{"formula": "Bi2S3", "case": "P substituting for S (3-fold site) in a sheet, 4.76% P", "xc": "DFT (LDA)", "remark": "doubtful", "WF [eV]": 6.46}
{"formula": "MnP-type IrSi", "case": "(001) face, 9.4 Å thin film", "expt.": "IrSi (Pnma): work function = 5.08 eV (photoemission in UHV)", "xc": "DFT (LDA)", "WF [eV]": 4.89}
{"formula": "rock-salt RbBr", "case": "(110) face, 14.9 Å thin film", "xc": "DFT (r2SCAN)", "average nearest-neighbor distance ⟨d_NN⟩ [Å]": 3.403, "separation of the film's two opposite outermost atomic planes [Å]": 12.14, "shortest nearest-neighbor distance [Å]": 3.372}
{"formula": "PdSeS", "sg": "#29", "case": "(100) face, 5.8 Å thin film", "xc": "DFT (r2SCAN)", "remark": "doubtful: it includes the strain energy of another functional's geometry", "surface energy γ [J m⁻²]": 0.30}
{"formula": "Mg4SSe3", "sg": "#160", "case": "(11-20) face, 8.2 Å thin film", "xc": "DFT (LDA)", "surface energy γ [J m⁻²]": 0.59}
{"formula": "Sb", "case": "slab cut parallel to the (0001) plane, thickness ~15 Å, Bi replacing the outermost Sb atoms", "xc": "DFT-PBE", "WF [eV]": 3.67}
{"formula": "Zn3MgSi4O12", "sg": "#5", "xc": "PBE0", "calculated band gap [eV]": 6.34}
{"formula": "AlGa2PAs2", "sg": "#156", "xc": "PET-OMAD-S+D3(BJ) (machine-learned potential)", "atomic volume [Å³/atom]": 21.3}
{"formula": "scheelite-type NaO4I", "sg": "I41/a", "case": "(001) surface, 5.7 Å film", "xc": "DFT (LDA)", "surface energy γ [J m⁻²]": 0.34}
{"formula": "Ge3Si5", "sg": "#160", "case": "Ga dopant on a Si site (site 2 of 5), substituted fraction x = 1/20", "xc": "DFT-PBEsol", "a [Å]": 3.901, "lattice constant c [Å]": 38.35, "mean distance between the dopant and its 4 nearest neighbours [Å]": 2.388, "atomic volume change ΔΩ/Ω_0 [%]": 0.415}
{"formula": "Al2GaScLu4O12", "sg": "#146", "xc": "rev-vdW-DF2", "remark": "doubtful: it includes the strain energy of another functional's geometry", "mixing energy relative to Lu2GaAlO6 and Lu2ScAlO6 in the R3 structure [meV per atom]": 2.146}
{"formula": "MoWNbSi6", "sg": "#42", "case": "neutral Si vacancy defect (next to 3 Mo, 1 Nb, 5 Si and 1 W), vs. pure elements, 27 atoms/cell", "xc": "DFT-PBE", "remark": "doubtful: it includes the strain energy of another functional's geometry", "formation energy E_f [eV]": 2.90}
{"formula": "Ca3Rh4Sn13", "sg": "Pm-3n", "case": "Al substituting for Sn (12-fold site), 1 in 26", "xc": "TPSS", "remark": "doubtful: it includes the strain energy of another functional's geometry", "ΔE_sub [eV]": 0.50}
{"formula": "ScGaZnO4", "sg": "R3m", "case": "(11-20) surface, 4.9 Å film", "xc": "DFT (LDA)", "remark": "doubtful: it includes the strain energy of another functional's geometry", "surface energy γ [J m⁻²]": 1.64}
{"formula": "CsRbAgSbCl6", "sg": "F-43m", "xc": "DFT-PBEsol", "harmonic average of the effective mass of holes over crystal directions [m₀]": 0.359, "Hill-averaged shear modulus G_H [GPa]": 10.28, "Young's modulus (Voigt–Reuss–Hill average) [GPa]": 27.77, "highest phonon frequency at q = 0 for the cell used in the calculation [1/cm]": 273.2, "ν_VRH": 0.351, "polycrystalline P-wave velocity [km s⁻¹]": 3.453}
{"formula": "CrTiSi2", "sg": "#44", "case": "(100) face, 8.9 Å thin film", "xc": "MACE-MPA-0 (machine-learned potential)", "surface energy γ [J m⁻²]": 1.94}
{"formula": "R-Nb2O5", "sg": "#12", "case": "(100) face, 12.9 Å thin film", "expt.": "Nb2O5 (phase not stated): electron affinity = 4.25 eV (from conduction band minimum versus vacuum)", "xc": "HSE06@PBE", "electron affinity [eV]": 3.63}
{"formula": "TiSiO4", "sg": "F-43m", "case": "Al substituting for Si, 25% Al", "xc": "DFT-PBE", "a [Å]": 8.026, "mean distance between the dopant and its 4 nearest neighbours [Å]": 1.756, "atomic volume change ΔΩ/Ω_0 [%]": 2.859}
{"formula": "Mo2W3Si10", "sg": "#12", "xc": "PET-OMAD-S (machine-learned potential)", "bulk modulus K [GPa]": 209}
{"formula": "Al5Cu", "sg": "#65", "case": "Li dopant on a Cu site, substituted fraction x = 1/6", "xc": "DFT-PBE", "DOS near E_F (about ±0.4 eV) [states/eV per atom]": 0.350}
{"formula": "Al2NiCo", "sg": "#123", "case": "(110) face, 6.0 Å thin film", "xc": "DFT-PBE", "remark": "doubtful: it includes the strain energy of another functional's geometry", "surface energy γ [J m⁻²]": 1.78}
{"formula": "VPBr", "sg": "#186", "case": "Cl dopant on a Br site, substituted fraction x = 1/8", "xc": "r²SCAN+rVV10", "remark": "doubtful: it includes the strain energy of another functional's geometry", "ΔE_sub [eV]": -0.48}
{"formula": "theta-Al2O3", "case": "(001) face, 5.5 Å thin film", "xc": "DFT (r2SCAN)", "IP [eV]": 6.84}
{"formula": "Ga2In3P3As2", "sg": "#44", "case": "(010) face, 6.1 Å thin film", "xc": "PET-MAD-S 1.6 (machine-learned potential)", "surface energy γ [J m⁻²]": 0.74}
{"formula": "VNbTi2Si8", "sg": "#25", "xc": "DFT (LDA)", "DOS near E_F (about ±0.4 eV) [states/eV per atom]": 0.442}
{"formula": "L10 MnGa", "sg": "P4/mmm", "case": "(110) surface, 9.6 Å film", "xc": "DFT (r2SCAN)", "magnetization M [Bohr magnetons per atom]": 1.61}
{"formula": "matlockite-type YOCl", "case": "Ba dopant on an Y site, substituted fraction x = 1/8", "xc": "DFT (r2SCAN)", "remark": "doubtful", "ΔE_sub [eV]": 4.50}
{"formula": "Bi3Te2Se", "sg": "#156", "xc": "PBE+D3", "formation energy per atom [eV/atom]": -0.25}
{"formula": "Al6Ni2TaTi3", "sg": "#10", "case": "(100) face, 13.5 Å thin film", "xc": "DFT-PBE", "DOS near E_F (about ±0.2 eV) [states/eV per atom]": 0.775}
{"formula": "GeSi2N4", "sg": "#11", "case": "(010) face, 4.5 Å thin film", "xc": "DFT-PBEsol", "electron affinity [eV]": 5.25}
{"formula": "CrMnAlSb", "sg": "P21", "case": "(001) surface, 9.9 Å film", "xc": "PET-OMat-S (machine-learned potential)", "surface energy γ [J m⁻²]": 0.82}
{"formula": "SnSi", "sg": "#51", "case": "(100) face, H-terminated 10.5 Å slab", "xc": "DFT (LDA)", "calculated band gap [eV]": 0.78}